Lattice constant a: calculated and measured

### CaMoO4 (I41/a)
| source | value | notes |
|---|---|---|
| DFT (LDA) | 5.135 Å | calculated |
| experiment | 5.226 Å | scheelite, 298 K, X-ray diffraction |
| experiment | 5.23 Å | - |
| experiment | 5.24 Å | H0_4 |
| experiment | 5.227 Å | scheelite, 303 K, X-ray powder diffraction |

### CoFe2O4 (Fd-3m)
| source | value | notes |
|---|---|---|
| DFT-PBE | 8.137 Å | calculated |
| DFT-PBEsol | 8.017 Å | calculated |
| experiment | 8.39 Å | spinel, 298 K |

### ErFe2Si2 (I4/mmm)
| source | value | notes |
|---|---|---|
| DFT-PBEsol | 3.888 Å | calculated |
| experiment | 3.889 Å | ThCr2Si2 type |
| experiment | 3.882 Å | 293 K, powder diffraction |

### Co4Ti4Si7 (I4/mmm)
| source | value | notes |
|---|---|---|
| DFT-PBE | 12.51 Å | calculated |
| experiment | 12.513 Å | V phase, tetragonal, Ti4Ni4Si7 type |

### ST12 Ge
| source | value | notes |
|---|---|---|
| DFT-PBEsol | 5.928 Å | calculated |
| DFT-HSE06 | 5.933 Å | calculated |
| DFT-PBE | 6.016 Å | calculated |
| DFT-r2SCAN | 5.948 Å | calculated |
| experiment | 5.93 Å | st12 |

### AmOBr (P4/nmm)
| source | value | notes |
|---|---|---|
| rev-vdW-DF2 | 3.94 Å | calculated |
| DFT-PBEsol | 3.881 Å | calculated |
| experiment | 3.982 Å | diffraction |

### NdScGe (I4/mmm)
| source | value | notes |
|---|---|---|
| DFT-PBEsol | 4.244 Å | calculated |
| experiment | 4.312 Å | single crystal, single-crystal X-ray diffraction |

### Ti5CuSb2 (I4/mcm)
| source | value | notes |
|---|---|---|
| DFT-r2SCAN | 10.4 Å | calculated |
| experiment | 10.48 Å | powder, X-ray Rietveld refinement |

### Mn2P (P-62m)
| source | value | notes |
|---|---|---|
| DFT-PBE | 6.073 Å | calculated |
| DFT-PBEsol | 5.998 Å | calculated |
| experiment | 6.092 Å | hexagonal |
| experiment | 6.074 Å | Fe2P type |
| experiment | 6.081 Å | Guinier X-ray powder diffraction |

### OsAl2 (I4/mmm)
| source | value | notes |
|---|---|---|
| B3LYP | 3.188 Å | calculated |
| DFT (LDA) | 3.134 Å | calculated |
| optB88-vdW | 3.188 Å | calculated |
| RPBE | 3.199 Å | calculated |
| revPBE+D3 | 3.136 Å | calculated |
| r²SCAN0 | 3.136 Å | calculated |
| DFT-PBE | 3.183 Å | calculated |
| PBE0 | 3.151 Å | calculated |
| experiment | 3.162 Å | MoSi2 type |

### Fe2CoGa (Fm-3m)
| source | value | notes |
|---|---|---|
| DFT-PBEsol | 5.661 Å | calculated |
| experiment | 5.767 Å | diffraction |

### Sr3Fe2O7 (I4/mmm)
| source | value | notes |
|---|---|---|
| DFT-r2SCAN | 3.83 Å | calculated |
| experiment | 3.864 Å | Ruddlesden-Popper n=2 |
| experiment | 3.868 Å | n = 2 Ruddlesden-Popper, ceramic, 298 K, oxygen-deficient (7-delta), in air, X-ray powder diffraction |